{"formula": "Al2Ga3InP6", "sg": "Cm", "xc": "revPBE+D3(BJ)", "remark": "doubtful: the cell isn't fully relaxed", "direction-averaged hole mass mh (harmonic mean) [m0]": 0.279, "ΔH_mix relative to InGaP2 (Cm) and AlGaP2 (Cm) [meV/atom]": 4.512}
{"formula": "AlN6Sc2Y3", "sg": "P3m1", "case": "neutral Vac_N (site 5 of 6), 36-atom cell, μi = μi(pure element)", "xc": "r²SCAN", "E_form [eV]": 3.94}
{"formula": "Pb5S4Se2Sn", "sg": "P1", "case": "neutral Vac_Pb (site 4 of 5), 36-atom cell, μi = μi(pure element)", "xc": "GGA-PBEsol", "remark": "doubtful", "E_form [eV]": 1.61}
{"formula": "Ag3Sn", "case": "film with its surfaces parallel to the (100) planes, ~7 Å thick, outermost Ag replaced by Ni", "xc": "GGA-PBEsol", "vacuum work function [eV]": 4.55}
{"formula": "wolfram (W)", "sg": "Im-3m", "case": "(110) face, 11.3 Å thick film", "xc": "LDA", "remark": "doubtful: it includes the strain energy of another functional's geometry", "surface energy σ [J/m²]": 3.67, "measured": "W (Im-3m): mean surface energy 2.8 J/m² (solid-vapor surface)"}
{"formula": "NRuW", "sg": "P4/nmm", "case": "C_N, 25% C substitution", "xc": "GGA-PBEsol", "D(E) averaged from about 0.4 eV below to about 0.4 eV above EF [states/eV per atom]": 0.633}
{"formula": "SSeW", "sg": "P-6m2", "xc": "HSE06@PBE", "theoretical widest band gap in the vicinity of the Fermi level [eV]": 1.322, "theoretical energy gap between occupied and unoccupied states [eV]": 1.322, "measured": "SSeW (P3m1): optical gap 1.9 eV (film, 1 layer, 0 K, photoluminescence)"}
{"formula": "ordered GaTe0.5Se0.5", "sg": "P6_3mc", "xc": "LDA", "me* [m0]": 0.08}